compound; symmetry; case; theory; remark; result; experiment
(010)-oriented In2MnZr2Se6 surface; C2/m; 11.3 Å film; DFT-PBEsol; -; largest spin moment on one atom 4.082 μB; -
(10-10)-oriented Pt3Cu2 surface; P-3m1; 7.0 Å film; DFT-r2SCAN; -; work function 5.09 eV; -
(010)-oriented In2B2PAs3 surface; Cm; 7.5 Å film; DFT (LDA); -; electron affinity 4.22 eV; -
Ta2W3S10; Cm; isolated sheet, 1 layer; r2SCAN+D3(BJ); -; energy of formation -1.01 eV/atom; -
Cu7BiO12; Im-3; neutral vacant Cu site (Vac_Cu) (6-fold site), 40-atom cell, from the pure elements; DFT-PBEsol; -; defect formation energy 3.32 eV; -
Ca5Ir3O12; P-62m; Mn atom occupying an Ir lattice site (Mn_Ir), 1 in 6; DFT-HSE06; doubtful: the cells may be in different spin or electronic states, so their differences needn't come from the stated change; density of states within about 0.4 eV of the Fermi level 0.077 states/eV per atom; -
Pt4SSe5Te2; P1; -; DFT-r2SCAN; -; density of states within about 0.4 eV of the Fermi level 0.265 states/eV per atom; -
double perovskite Sr2AlNbO6; -; Sn atom occupying a Nb lattice site (Sn_Nb), 1 in 4; DFT-PBEsol; -; "lattice constant a 7.786 Å; mean distance from the doped site to its 6 nearest neighbours 2.032 Å; change in volume per atom 0.795 %"; -
YInSe3; R3m; -; r2SCAN+D3(BJ); -; energy of formation -1.43 eV/atom; -
Sr2IrZn; R3m; neutral Sr self-interstitial (Sr_i), 28-atom cell, from the pure elements; MACE-MPA-0 (machine-learned potential); -; defect formation energy 1.51 eV; -
Mo2W2ReS9Te; Cm; -; rVV10; -; "density of states within about 0.4 eV of the Fermi level 0.408 states/eV per atom; spin polarisation near the Fermi level 7.81 %; largest spin moment on one atom 0.374 μB; energy of mixing from Mo4ReS9Te and W4ReS9Te in the Cm structure 0.381 meV/atom"; -
SrTa2O6; Pnma; Ba atom occupying a Sr lattice site (Ba_Sr), 1 in 4; N12-SX; -; "theoretical widest gap near the Fermi level 4.934 eV; theoretical gap between filled and empty levels 4.934 eV"; undoped SrTa2O6 (Pnma): band gap 4.4 eV (powder, diffuse-reflection absorption spectroscopy)
Hf2CrB6; P-31m; -; DFT-r2SCAN; -; "lattice constant a 5.344 Å; lattice constant c 3.394 Å"; -
Mg2LaPt2; P4/mmm; neutral La antisite on the Mg site (La_Mg), 30-atom cell, from the pure elements; PET-OMat-S (machine-learned potential); -; defect formation energy 0.83 eV; -
MoIr3; P63/mmc; Pd substituting for Ir, 1 in 18; DFT-PBEsol; -; density of states within about 0.4 eV of the Fermi level 0.657 states/eV per atom; -
TaMoSi; Ima2; -; BEEF-vdW; doubtful: it includes the strain energy of another functional's geometry; energy of formation -0.45 eV/atom; -
Cd5ZnSe6; P1; neutral vacant Se site (Vac_Se) (site 4 of 6), 24-atom cell, from the pure elements; SCAN+rVV10; doubtful: it includes the strain energy of another functional's geometry; defect formation energy 3.14 eV; -
ZrGe; Pnma; As substituting for Ge, 1 in 16; DFT (LDA); -; density of states within about 0.4 eV of the Fermi level 0.344 states/eV per atom; -
Mn4PdNi5; Pmmm; -; DFT-PBEsol; -; energy of formation 0.03 eV/atom; -
(010)-oriented VCr surface; Cmmm; 10.4 Å film; LDA (VWN); doubtful: it includes the strain energy of another functional's geometry; surface energy 3.22 J/m2; -
(001)-oriented VMo surface; P4/nmm; 12.2 Å film; DFT-r2SCAN; -; "mean distance to the nearest neighbour 2.596 Å; distance between the film's outermost nuclei 10.33 Å; shortest distance between two atoms 2.543 Å"; -
Cr23C6; Fm-3m; -; MACE-MPA-0 (machine-learned potential); -; energy of formation -0.11 eV/atom; formation enthalpy -87.2 kcal/mol (298 K)
LaZn4; Cmcm; (110) surface, 15.9 Å film; HISS; -; density of states within about 0.2 eV of the Fermi level 0.444 states/eV per atom; -
SrZn2F6; C2/m; -; DFT (LDA); -; volume 13.8 Å³/atom; -